Simulation summary

| Formula | Symmetry | Method | Volume [Å³ per atom] | experiment |
|---|---|---|---|---|
| K2Zr(BO3)2 | R-3m | r²SCAN | 12.8 | volume 12.83 Å³/atom (diffraction) |